First-principles data

Formula & Space group & System & Theory & Remark & Result & observed \\
\hline
ordered Cd0.2Hg0.8Te & I-4, no. 82 & As_Te center (next to 4 Hg), substituted fraction x = 1/15 & HSE06 & - & calculated gap between filled and empty levels 0.000 eV & - \\
Ta5Pd & Cmmm & - & PET-MAD-S 1.6 (machine-learned potential) & - & formation energy -0.07 eV/atom & - \\
ScYSb & P4/nmm, no. 129 & (100) surface, slab thickness = 6.4 Å & r2SCAN & - & mean distance to the nearest neighbour 3.057 Å; distance between the film's outermost nuclei 4.532 Å; shortest distance between two atoms 3.004 Å & - \\
RbO2F2 & C2/m, no. 12 & (100) surface, slab thickness = 10.0 Å & MS-B86bl & - & work function 5.82 eV & - \\
PdPt2Co & R-3m, no. 166 & (11-20) surface, slab thickness = 4.1 Å & r2SCAN & - & density of states within about 0.2 eV of the Fermi level 0.999 states/eV per atom; spin polarisation near the Fermi level -64.45 %; largest spin moment on one atom 2.255 μB & - \\
WNb2S4Se2 & Cm, no. 8 & two-dimensional (2D) nanosheet, 1 monolayer & r²SCAN+D3(BJ) & - & cleavage energy 0.47 J/m2 & - \\
LuPtAs & P63/mmc & Ni substituting for Pt, 1 in 12 & r²SCAN+rVV10 & - & substitution energy 0.51 eV & - \\
ScTiGe & P4/nmm & - & PBEsol & - & calculated band gap 0.00 eV & - \\
AuPt3La4 & Pmm2, no. 25 & Au_Pt× center (site 3 of 3), 32 atoms/cell & HSE06 & - & density of states within about 0.4 eV of the Fermi level 0.655 states/eV per atom & - \\
HfY4C3N2 & Cm, no. 8 & - & PBEsol & - & density of states within about 0.4 eV of the Fermi level 0.476 states/eV per atom; energy of mixing from Y4HfN5 and Y4HfC5 in the I4/m structure 4.467 meV/atom & - \\
VMgO3 & Cmcm, no. 63 & - & DD-PBE0 & doubtful & calculated widest gap near the Fermi level 5.077 eV & - \\
Al2Ir2Mn2VTa & P-4m2, no. 115 & Al_Mn× center, 32-atom supercell, elemental reference states & PET-OMat-S (machine-learned potential) & - & formation energy 1.03 eV & - \\
Rb2Li4SbBi & Pmm2 & neutral Rb vacancy (site 2 of 2), 32-atom cell, from the pure elements & LDA & doubtful: it includes the strain energy of another functional's geometry & formation energy 1.85 eV & - \\
HfGa2Cd3O8 & Cm, no. 8 & - & vdW-DF-cx & - & calculated widest gap near the Fermi level 1.210 eV; calculated gap between filled and empty levels 1.210 eV & - \\
Ni2PtMo & I4/mmm, no. 139 & (100) surface, slab thickness = 9.3 Å & r2SCAN & - & density of states within about 0.2 eV of the Fermi level 0.893 states/eV per atom & - \\
RuMn4Nb5 & P4/mmm, no. 123 & - & MACE-MPA-0 (machine-learned potential) & - & bulk modulus 225 GPa & - \\
Mo2V3ZrN6 & P3m1, no. 156 & Cr_Mo center (site 1 of 2), 25% Cr substitution & HSE06 & - & density of states within about 0.4 eV of the Fermi level 0.369 states/eV per atom & - \\
Nb2TiSi6 & C222, no. 21 & (001) surface, slab thickness = 19.7 Å & HSE06 & - & density of states within about 0.2 eV of the Fermi level 0.400 states/eV per atom & - \\
ordered Ca3Mo0.5W0.5O6 & R-3, no. 148 & - & HSE06 & - & calculated band gap 4.28 eV & - \\
Cu2UP2 & P-3m1, no. 164 & - & PBEsol & - & spin polarisation near the Fermi level 99.05 %; largest spin moment on one atom 1.716 μB & ordered moment 2 μB (for U) \\
IrRaNaH6 & F-43m, no. 216 & (110) surface, slab thickness = 5.6 Å & r²SCAN+rVV10+SOC & - & electron affinity 1.00 eV & - \\
VSb3Se8 & R-3m, no. 166 & - & r2SCAN & - & density of states within about 0.4 eV of the Fermi level 0.302 states/eV per atom; spin polarisation near the Fermi level 10.22 %; largest spin moment on one atom 1.828 μB & - \\
ordered Sc0.25In0.375Ga0.375N & Cm, no. 8 & V_N× center (site 1 of 8), 32-atom supercell, elemental reference states & HSE06 & doubtful: it includes the strain energy of another functional's geometry & formation energy 2.59 eV & - \\
Al8Ni4Ca & C2/m, no. 12 & - & HSE06 & - & density of states within about 0.4 eV of the Fermi level 0.249 states/eV per atom & - \\